GGA-PBE predicts that SrTcO₄ (I4₁/a, no. 88) has a density of 4.55 g/cm³, an energy above competing phases of -204 meV/atom, a cohesive energy of 5.59 eV/atom and a states at Fermi level of 0.28 per eV per atom. the RPA on formation and cohesion (on PBEsol's orbitals) gives ZrAu₃ (Pmmn, no. 59) a cohesive energy by the RPA of 4.44 eV per atom. r2SCAN+rVV10 predicts that CaNi2GeAs (P4/nmm) has a density of 6.29 g/cm³, an energy above competing phases of 22 meV/atom, a cohesive energy of 4.50 eV/atom and a states at Fermi level of 0.61 per eV per atom. r²SCAN gives YThW₂N₆ (I4̄2m, no. 121) a net moment of 0.00 μB per atom. DD-RSH-CAM predicts that MgAl₂H₈ (P2, no. 3) has a calculated band gap of 5.38 eV. Experiment gives CaSi2 (P-3m1) a volume of 22.25 Å³/atom (diffraction). r²SCAN gives EuGe2-type CaSi₂ (P3̄m1, no. 164) a volume of 21.4 Å³ per atom. r2SCAN+rVV10 predicts that AgAuHgP₂ (Cmcm, no. 63) has a net moment of 0.00 μB per atom. r2SCAN+rVV10 gives Sr₄N₂IBr (R3̄m, no. 166) a density of 4.79 g/cm³, an energy above competing phases of 1 meV/atom and a cohesive energy of 3.99 eV/atom. Experimentally, BaZnSi (P63/mmc) has a volume of 26.90 Å³/atom (diffraction). GGA-PBE gives BaZnSi (P6₃/mmc, no. 194) a volume of 27.1 Å³ per atom. r2SCAN+rVV10 predicts that Ca₃ScSb₃ (R3c, no. 161) has a calculated band gap of 0.41 eV. PBE linear response gives ScHfFe₄ (F4̄3m, no. 216) (transition: Curie) a Curie-Weiss temperature by linear response of 1165 K, a magnon bandwidth by linear response of 558 meV and a spin-wave stiffness by linear response of 600 meV Å². r²SCAN predicts that MgMnN₂ (I4̄2d, no. 122) has a net moment of 0.00 μB per atom.